Simulation summary

PBE predicts that Cu2Se3S [Pm] has a formation energy of -0.08 eV/atom.
PBEsol gives IrCu2Al3 [Cmmm] a formation energy of -0.47 eV/atom.
SCAN predicts that a nanosheet of 3R-MoSSe (thickness 1 layer) (remark: doubtful: it includes the strain energy of another functional's geometry) has a formation energy of -0.80 eV/atom.
LAK predicts that TaNbN<sub>2</sub> [Pmm2] (remark: doubtful: it includes the strain energy of another functional's geometry) has a formation energy of -1.25 eV/atom.
PBE gives GaSb [P4/mmm] a formation energy of 0.03 eV/atom. Experimentally, GaSb (F-43m) has a formation enthalpy of -41.9 kJ/mol.
PBE predicts that KTlAg<sub>6</sub>Se<sub>4</sub> [Cm] has a formation energy of -0.30 eV/atom.
PET-OMat-S+D3(BJ) (machine-learned potential) predicts that a nanosheet of In<sub>2</sub>Sb<sub>2</sub>TeSe<sub>5</sub> has a formation energy of -0.28 eV/atom.
SevenNet-l3i5 (machine-learned potential) gives SrSc<sub>2</sub>HfGe<sub>2</sub> [I4mm] a formation energy of -0.47 eV/atom.
PBE+SOC gives In4AlSb5 [I-4] (remark: doubtful: it includes the strain energy of another functional's geometry) a formation energy of -0.15 eV/atom.
PBE gives orthorhombic Cu2GeSe3 [Imm2] a formation energy of -0.25 eV/atom. As measured, Cu2GeSe3 (Imm2) has a formation enthalpy of -173.9 kJ/mol (298 K, EMF).
PET-OMat-S (machine-learned potential) predicts that Mo<sub>2</sub>CoS<sub>4</sub> [C2/m] has a formation energy of -0.62 eV/atom.
r2SCAN predicts that VW<sub>2</sub>SiGe<sub>5</sub> [Cm] has a formation energy of -0.01 eV/atom.
r2SCAN predicts that Rb<sub>2</sub>Au<sub>2</sub>I<sub>5</sub>Cl [Cm] has a formation energy of -0.98 eV/atom.
PBEsol predicts that EuMnCoAs2 [I-4m2] has a formation energy of -0.69 eV/atom.
LDA predicts that Sc<sub>3</sub>Ga<sub>2</sub>N<sub>5</sub> [C2/m] has a formation energy of -1.48 eV/atom.
LDA predicts that BaGeO3 [P212121] (remark: doubtful: it includes the strain energy of another functional's geometry) has a formation energy of -2.57 eV/atom.